DFT results

[hybrid DFT (HSE06)] F6Rb2Se (Fm-3m): calculated minimum direct energy gap = 5.75 eV
[HSE06+D3] N3TaZn2 (Cmc21): calculated minimum direct energy gap = 3.64 eV, theoretical density = 7.93 g/cm³, decomposition energy (negative if stable) = -53 meV atom⁻¹
[DFT (r2SCAN)] MgAl2Se4 (R-3m): calculated minimum direct energy gap = 1.73 eV
[hybrid DFT (HSE06)] GaNaP2S6 (P312): calculated minimum direct energy gap = 2.94 eV
[hybrid DFT (HSE06)] BaCd2O6Te (R3): calculated minimum direct energy gap = 2.56 eV
[hybrid DFT (HSE06)] Na4MgHgF8 (P2/m): calculated minimum direct energy gap = 4.70 eV
[hybrid DFT (HSE06)] zinc-blende gallium phosphide: calculated minimum direct energy gap = 2.66 eV; vs experiment: smallest direct gap 2.78 eV (E0 end point of the alloy series)
[hybrid DFT (HSE06)] TlSbF6 (R-3): calculated minimum direct energy gap = 5.68 eV
[hybrid DFT (HSE06)] yttrium oxytelluride (Y2O2Te) (P-3m1): calculated minimum direct energy gap = 1.59 eV, theoretical density = 5.94 g/cm³
[hybrid DFT (HSE06)] PbSnGe2S4 (Pm): calculated minimum direct energy gap = 1.72 eV
[hybrid DFT (HSE06)] BaCu2Te2 (Pnma): calculated minimum direct energy gap = 1.23 eV
[hybrid DFT (HSE06)] Cs3F2O6TlV2 (C2): calculated minimum direct energy gap = 4.81 eV
[hybrid DFT (HSE06)] BeCa2F6 (C2/c): calculated minimum direct energy gap = 10.07 eV
[hybrid DFT (HSE06)] sodium lanthanum oxide (NaLaO2) (I41/amd): calculated minimum direct energy gap = 4.63 eV
[HSE06+D3] Cl2HfS2 (P-1): calculated minimum direct energy gap = 2.69 eV, theoretical density = 4.62 g/cm³, decomposition energy (negative if stable) = 21 meV atom⁻¹
[DFT (r2SCAN)] NaBaAl4O6N (P31c): calculated minimum direct energy gap = 5.55 eV
[hybrid DFT (HSE06)] CuLaS2 (P21/c): calculated minimum direct energy gap = 2.19 eV
[DFT (r2SCAN)] AsInO6Ti (P-31c): calculated minimum direct energy gap = 3.15 eV
[hybrid DFT (HSE06)] AlCu2GaSe4 (I-4): calculated minimum direct energy gap = 1.83 eV
[hybrid DFT (HSE06)] LiInI2 (I41/amd): calculated minimum direct energy gap = 2.14 eV
[hybrid DFT (HSE06)] strontium disulfide (SrS2) (C2/c): calculated minimum direct energy gap = 2.53 eV
[hybrid DFT (HSE06)] LuO4Sb (P2/c): calculated minimum direct energy gap = 4.43 eV
[r2SCAN+rVV10] AlAs4Si2Tl (C2/m): calculated minimum direct energy gap = 0.93 eV
[hybrid DFT (HSE06)] Cs2O7SrTa2 (I4/mmm): calculated minimum direct energy gap = 4.18 eV
[hybrid DFT (HSE06)] BeCa2H6 (Fm-3m): calculated minimum direct energy gap = 2.12 eV
[hybrid DFT (HSE06)] O3SbTl (R-3): calculated minimum direct energy gap = 3.39 eV
[hybrid DFT (HSE06)] AcTh3N5 (R3m): calculated minimum direct energy gap = 2.26 eV
[hybrid DFT (HSE06)] γ-aluminum oxyhydroxide (Cmc21): calculated minimum direct energy gap = 7.24 eV
[hybrid DFT (HSE06)] RbSe2Y (R-3m): calculated minimum direct energy gap = 3.62 eV
[hybrid DFT (HSE06)] sodium hexachlorozirconate (Na2ZrCl6) (R-3): calculated minimum direct energy gap = 4.94 eV
[hybrid DFT (HSE06)] BeCo2O4 (Fd-3m): calculated minimum direct energy gap = 4.07 eV
[DFT (r2SCAN)] Al2Na3O12P3 (C2/c): calculated minimum direct energy gap = 5.99 eV